Simulation summary

With r2SCAN, we obtain for TiPtAl5 (P4/mmm) a volume of 16.3 Å3/atom.
Calculations on ThRh2Si2 (I4/mmm) with r2SCAN yield a volume of 17.1 Å3/atom.
With HSE06+D3, we obtain for Cd2SnS4 (I-4) a net magnetic moment μ of 0.00 μB/atom.
With r2SCAN, we obtain for interstitial H in LuCu4Be (R3m) a H binding energy (one added atom) of 0.01 eV, a relaxation volume of one H interstitial of 2.3 Å^3 and a change in the cell's net magnetic moment due to a single hydrogen interstitial of 0.00 μ_B.
Calculations on Na2ScO2F (P-3m1) with r2SCAN yield a self-trapping energy EST of a hole of 0.49 eV and a self-trapped hole level depth of 1.51 eV.
Calculations on WCrB6 (R3m) with r2SCAN yield a volume of 8.6 Å3/atom.
With r2SCAN, we obtain for the KNi2As2 (11-2) surface (C2/m) (treated as non-magnetic) a γ_surf of 0.50 J/m2.
Calculations on a neutral O vacancy in ZrV2O7 (Pa-3) (O-rich) with r2SCAN yield a formation energy E_f of 4.95 eV.
Calculations on GdIBr2 (C2/m) with r2SCAN+rVV10 yield a formation enthalpy of -1.92 eV atom⁻¹.
Calculations on LaSBr (R-3m) with r2SCAN+rVV10 yield a net magnetic moment μ of 0.00 μB/atom.
Calculations on the NV⁻ center in 3C-SiC under (−0.9, +1.7, 0)% strain with r2SCAN energies of spin-polarised determinants yield a singlet energy relative to the triplet of 0.16 eV.
With our DFT code (r2SCAN, Freysoldt), we obtain for the 4-fold vacancy in polar HfO2 (Δμ(O) = −4.5 eV) a first-electron trap depth of 2.31 eV, an E_opt of the first trapped electron of 3.47 eV, a defect correlation energy U of 0.278 eV and an EB of 0.000 eV.
Calculations on BaTiN2 (P4/nmm) with PBEsol yield a formation enthalpy of -1.41 eV atom⁻¹.
Calculations on NiAs-type PtBi (P63/mmc) with PBE yield a volume of 23.7 Å3/atom. Experiment gives it a volume of 22.13 Å³/atom (diffraction).
With r2SCAN, we obtain for Mg2Ga (I4/mcm) a net magnetic moment μ of 0.00 μB/atom.
With r2SCAN+rVV10, we obtain for KAs4O6Cl (P6/mmm) a net magnetic moment μ of 0.00 μB/atom.
With r2SCAN+rVV10, we obtain for BaZnCl4 (Pnna) a volume of 27.9 Å3/atom. When BaZnCl4 (Pbcn) is measured, the volume is 28.37 Å³/atom (diffraction).
With r2SCAN, we obtain for Na2PtH6 (P63mc) a volume of 10.7 Å3/atom.
With r2SCAN, we obtain for Au3O (P63/m) a formation enthalpy of 0.36 eV atom⁻¹.
Calculations on interstitial H in LaPdGe3 (I4mm) with r2SCAN yield a H binding energy (one added atom) of -0.80 eV, a relaxation volume of one H interstitial of 5.0 Å^3 and a change in the cell's net magnetic moment due to a single hydrogen interstitial of 0.00 μ_B.
Calculations on Ba incorporated into Al16Ga17In3N36 with VASP (PBE+U) yield a defect level position above Ev of 1.374 eV, a log₁₀ of the hole capture coefficient Cp of -10.9 cm³/s, a temperature of the DLTS peak of 703 K and a radiative electron capture coefficient of 0.0573 10⁻¹³ cm³/s.
Calculations on ilmenite NaSbO3 (R-3) with r2SCAN yield a mass density of 4.94 g/cm^3, an E_compound − E_competing phases of -86 meV per atom and a cohesive energy (E_coh) of 4.22 eV atom⁻¹. Experiment gives it a density of 4.95 g/cm³ (brizziite, calculated from X-ray cell).
With DD-r2SCANH with spin-orbit coupling, we obtain for 1T-GeI2 a DD-r2SCANH minimum direct gap minus fundamental gap of 0.00 eV.
Calculations on annealed Ga-doped Si (Ga content 10^20.37 cm⁻³, growth temperature 1200 °C, hydrogen pressure during growth 10^0 bar, annealing temperature 600 °C) with HSE (25% exact exchange in Si, 33% in Ge) yield an acceptor level EA of 0.0513 eV.